First-principles data

compound; symmetry; system; method; remark; result; experiment
GdMnTeO6; C2/c; -; r²SCAN; -; mean atomic volume 13 Å3/atom; -
Ca2Rh3Ge5; Ibam, orthorhombic; (021)-oriented surface; r²SCAN; -; E_vac − E_F 4.1 eV; -
hcp Mg; P63/mmc; no spin; r²SCAN; -; mean atomic volume 23 Å3/atom; Mg (P63/mmc): volume 23.79 Å³/atom (diffraction)
CaTi3O; Cmcm, orthorhombic; -; GGA-PBEsol; -; "surface energy weighted by Wulff facet area fractions 1.28 J/m2; area fraction of the dominant facet family in the Wulff shape 31 %; particle flatness (Wulff model) 1.157; elongation of the equilibrium crystal habit 1.27; particle sphericity from the Wulff construction 0.93; 5 nm particle formation energy -0.764 eV per atom"; -
CsMo3Se3; P63/m, hexagonal; -; r²SCAN; -; net spin moment 0.0 μB/atom; -
FeCu2Al4; I4/mmm, tetragonal; -; r²SCAN; -; mean atomic volume 14 Å3/atom; -
Ta2Ga3Al3; P-4m2, tetragonal; -; r²SCAN; -; net spin moment 0.0 μB/atom; -
In3GaO6; Ia-3, cubic; interstitial silver; r²SCAN, against HSE06's band edges; -; deepest defect energy level (above the VBM or below the CBM, whichever is closer) 0.70 eV; -
Ca8La8Fe8Sn7SiO48; P1, triclinic; -; r²SCAN+U; -; formation energy from the elements -2.7 eV per atom; -
ScZr6N8; Fm-3m, cubic; isolated Ag impurity; r²SCAN; -; "solution energy of Ag 2.40 eV; solution energy of Ag at the solubility limit 2.40 eV; Ag-induced volume change per dopant atom 7.4 Å³"; -
Cu2InO4; I41/a, tetragonal; (211)-oriented surface; r²SCAN; -; γ_surf 1.2 J/m2; -
Mg2HfO4; P4122, tetragonal; -; r²SCAN; -; "density 5.91 g/cm3; cohesion energy 6.30 eV per atom"; -
cubic perovskite SrTaO3; -; -; r²SCAN; -; mean atomic volume 13 Å3/atom; -
Ag2SiP2; I-42d, tetragonal; -; a calculation of effective masses (r²SCAN on HSE06's structure, without spin-orbit coupling); -; "minimum directional electron effective mass 0.16 m0; maximum directional electron effective mass 0.58 m0; m*_DOS,e 0.36 m0; splitting between the lowest and next conduction bands at the conduction band minimum 1.27 eV; minimum CB to CB+1 separation ΔE_min around the CBM 0.84 eV; magnitude of the exchange splitting of the conduction band edge 0.00 eV"; -
TlSe-type InGaSe2; I4/mcm, tetragonal; (110)-oriented surface; RPBE; perhaps lowered by a distortion; γ_surf 0.3 J/m2; -
VMo2O6; Pmn21; -; r²SCAN+U; -; compression modulus 241 GPa; -
NaMnCrF6; P321, trigonal; -; a learned potential, on slabs that it relaxed and DFT didn't; -; "mean surface energy γ of the equilibrium morphology (slabs relaxed by ML force field, not by DFT) 0.67 J/m2; Wulff area fraction of the main facet family from slabs relaxed with a machine-learning potential but not with DFT 47 %; equilibrium crystal shape (ECS) flatness (slabs relaxed by ML potential, not DFT) 1.45; equilibrium crystal shape (ECS) elongation from MLFF-relaxed slabs without DFT relaxation 1; ECS sphericity from MLFF-relaxed slabs without DFT relaxation 0.93"; -
Ag3Hg2In3Te8; P-4, tetragonal; -; G0W0 from r²SCAN (with r²SCAN's spin-orbit coupling added); -; "calculated G0W0+SOC direct band gap 0.39 eV; calculated E_g,dir − E_g (G0W0+SOC) 0.00 eV"; -
K2In2Sb3; P21/c, monoclinic; -; r²SCAN+rVV10; -; mean atomic volume 35 Å3/atom; volume 34.58 Å³/atom (diffraction)
SrGa2Te4; Cccm, orthorhombic; -; G0W0 from r²SCAN (with r²SCAN's spin-orbit coupling added); -; "calculated G0W0+SOC direct band gap 1.57 eV; calculated E_g,dir − E_g (G0W0+SOC) 0.34 eV"; -
stannite Cu2ZnSiS4; -; -; DD-r²SCANH with spin-orbit coupling; -; bandgap difference (lowest direct − fundamental, DD-r2SCANH) 0.00 eV; -
LiCaAlF6 (LiCAF); -; -; r²SCAN+U, scaled to measurement; -; Mn²⁺ emission energy (r2SCAN+U) 2.38 eV; -
In2Bi; P63/mmc, hexagonal; -; r²SCAN+rVV10; -; formation energy from the elements 0.0 eV per atom; -
ScAlO3 perovskite; Pnma; (121) surface; r²SCAN+rVV10; about 0.5 eV less on a face of like energy; "E_vac − E_CBM (semilocal DFT) 2.46 eV; semilocal IP 7.65 eV"; -